Simulation summary

r2SCAN run on Sr6O14 (P-1, #2) (remark: the magnetic order is undecided) finished: largest site-resolved magnetic moment = 0.33 μ_B, spontaneous magnetization = 0.00 T, FM stabilisation energy against the most favourable competing order = -1 meV per magnetic atom
r2SCAN+rVV10 run on CuSeO4 (copper selenate) (Pnma, #62) finished: largest site-resolved magnetic moment = 0.69 μ_B, spontaneous magnetization = 0.00 T, FM stabilisation energy against the most favourable competing order = -9.7 meV per magnetic atom [measured: ordered moment 0.9 μB (for Cu, give or take 0.1, at 7.2 K, by neutron diffraction, on a powder)]
r2SCAN run on CoFe3O6 (R3) finished: largest site-resolved magnetic moment = 3.73 μ_B, spontaneous magnetization = 0.61 T, FM stabilisation energy against the most favourable competing order = -256 meV per magnetic atom
r2SCAN run on RhCo2Si (P42/mnm, #136) finished: largest site-resolved magnetic moment = 1.64 μ_B, spontaneous magnetization = 0.00 T, magnitude of the spin polarization at the Fermi level = 0.00 %, FM stabilisation energy against the most favourable competing order = -15 meV per magnetic atom